First-principles data

Calculations on SnGe (C2/m) (+3% (010) biaxial strain) with PBEsol yield a maximum first-shell bond length around tin of 3.455 Å and a strain perpendicular to the (010) plane of -4.708 %.
With PET-MAD-S 1.6 (machine-learned potential), we obtain for MnV$_{3}$NbTa (R3m) (-1% (0001) biaxial strain) a V/N of 14.4 Å³ per atom.
With LDA, we obtain for Sn$_{2}$ZrPb$_{3}$O$_{9}$ (Cmmm) a theoretical energy gap of 2.54 eV.
With LDA, we obtain for NbSi2C3 (P3m1) (remark: doubtful: it includes the strain energy of another functional's geometry) a formation energy per atom of 0.02 eV/atom.
Calculations on Ga$_{2}$InYO$_{6}$ (P$\bar{3}$m1) (+3% (0001) biaxial strain) with PBEsol yield a V/N of 12.2 Å³ per atom.
Calculations on GaAlP2 (P3m1) with r²SCAN yield an electron effective mass m* of 0.35 m₀.
With BLYP, we obtain for Ru$_{3}$NiSi$_{8}$ (Pm$\bar{3}$m) (constrained to the Co$_{3}$NiSi$_{8}$ lattice) a DOS near E$_{F}$ (about ±0.4 eV) of 0.391 states/eV per atom.
With PBEsol, we obtain for SbFeO$_{2}$F$_{2}$ (C2/c) (at 4 GPa) a magnetic moment per atom of 0.00 μB per atom.
Calculations on NiAl2 (P-3m1) with EAM (force field) (remark: doubtful: it relaxed to a cell whose proportions differ from the given one's by over 8%) yield a V/N of 14.8 Å³ per atom.
With PBEsol, we obtain for HfGeSi$_{2}$O$_{8}$ (C2/m) a V/N of 9.3 Å³ per atom.
Calculations on a nanosheet of CrPbTe$_{3}$ with PBEsol yield an electron work function of 4.85 eV.
With PBE, we obtain for RbC$_{8}$ (P6/mmm) (-1% (0001) biaxial strain) a DOS near E$_{F}$ (about ±0.2 eV) of 0.234 states/eV per atom and an average of the two in-plane principal stresses (tension taken as positive) of -6.487 GPa.
Experimentally, MnLi2O3 (C2/m) has a band gap of 2.17 eV (powder, diffuse reflectance) and an ordered moment of 2.29 μB (for Mn, roughly, at 10 K, by neutron diffraction, on a single crystal). Calculations on layered MnLi$_{2}$O$_{3}$ (C2/m) with HSE03 yield a theoretical min. direct gap of 3.984 eV and a highest spin moment of any atom of 2.870 Bohr magnetons.
With PBEsol, we obtain for Sn$_{3}$Mg$_{2}$O$_{5}$ (R3m) (constrained to the Mg$_{2}$Zn$_{3}$O$_{5}$ lattice) a mean NN distance of 2.094 Å and an avg. NN distance at the Sn site (4 neighbors) of 2.179 Å.
With PBE, we obtain for GeSiO4 (I-4) (on the lattice of SnSiO4) (remark: without LO-TO splitting) a highest Γ-point phonon frequency of 973 cm⁻¹.
With PBEsol+D3, we obtain for AgNO$_{2}$ (Imm2) (remark: without LO-TO splitting) a highest Γ-point phonon frequency of 1266 cm⁻¹.
Calculations on PtBeSe₃ (Cmcm) (under 4 GPa) with PBE+rVV10L yield a DOS near E$_{F}$ (about ±0.2 eV) of 0.248 states/eV per atom.
Calculations on Cd$_{3}$SO$_{6}$ (P2$_{1}$/m) with rev-vdW-DF2 yield a theoretical energy gap of 0.21 eV.
Calculations on NbGaCd$_{2}$O$_{6}$ (P4/mmm) with PBE yield a mass density of 6.515 g/cm3, a mean NN distance of 2.086 Å, a lattice parameter along the a axis of 3.948 Å, a unit-cell edge length c of 7.907 Å and an avg. NN distance at the Cd site (12 neighbors) of 2.811 Å.
Calculations on BAlSb$_{2}$ (P3m1) with PBEsol+D3(BJ) yield a theoretical energy gap of 0.00 eV.
Calculations on ZnLi$_{3}$ (I4/mmm) with rSCAN (remark: doubtful: it includes the strain energy of another functional's geometry) yield a formation energy per atom of -0.08 eV/atom.
Calculations on YLuO$_{3}$ (P3m1) (constrained to the LaYO$_{3}$ lattice) with LDA yield a theoretical energy gap of 3.74 eV.
Measurements on La (Fm-3m) find a Debye temperature of 142 K (β, fcc). Measurements on La (P63/mmc) find a transverse speed of sound of 1.51 km/s. Measurements on La (hexagonal, P63/mmc) find a longitudinal speed of sound of 2770 m/s (293 K). Calculations on fcc La (Fm$\bar{3}$m) with MACE-MPA-0 (machine-learned potential) yield a speed of sound (longitudinal, polycrystalline) of 2.688 km/s, a transverse wave speed c$_{T}$ in a polycrystalline solid of 1.628 km/s and a Debye temperature derived from elastic moduli of 161.0 K.
Calculations on Mo$_{3}$W$_{4}$ (Fmmm) (+1% (001) biaxial strain) with PET-OMat-S (machine-learned potential) yield a strain energy of 4.674 meV/atom and an average of the two in-plane principal stresses (tension taken as positive) of 4.548 GPa.
Calculations on VTaN$_{2}$ (P$\bar{6}$m2) (constrained to the TaNbN$_{2}$ lattice) with LDA (remark: doubtful) yield a DOS near E$_{F}$ (about ±0.2 eV) of 0.093 states/eV per atom.
With r2SCAN+rVV10, we obtain for MoSnS$_{2}$Se$_{2}$ (P3m1) (+0.75% (0001) biaxial strain) a theoretical energy gap of 0.00 eV.
With MACE-MPA-0 (machine-learned potential), we obtain for NiPt$_{2}$Fe (P4/mmm) (+2.4% [001] uniaxial strain) a V/N of 13.9 Å³ per atom.
With rVV10, we obtain for PdPtGeSi (Pm) (at 7.5 GPa) a DOS near E$_{F}$ (about ±0.2 eV) of 0.263 states/eV per atom.
With PBE, we obtain for MoSnO$_{4}$F$_{2}$ (Pmmm) (at 2 GPa) a maximum first-shell bond length around fluorine of 2.057 Å and a volume change of -1.481 %.
With PBEsol, we obtain for VHgPb$_{3}$P$_{4}$ (P$\bar{4}$3m) (at 2 GPa) (remark: doubtful) a DOS near E$_{F}$ (about ±0.2 eV) of 0.472 states/eV per atom.
When ZrN (Fm-3m) is measured, the volume is 11.99 Å³/atom (diffraction). Calculations on B1 ZrN with PET-OMAD-S (machine-learned potential) yield a V/N of 11.8 Å³ per atom.
Calculations on V$_{3}$RuO$_{8}$ (Cmmm) (under uniaxial strain of -1.5% in the [001] direction, other dimensions fixed) with PET-OMat-S (machine-learned potential) (remark: doubtful: it relaxed to a cell whose proportions differ from the given one's by over 8%) yield a strain energy of 2.584 meV/atom and a σ$_{uniaxial}$ (tensile > 0) of -5.324 GPa.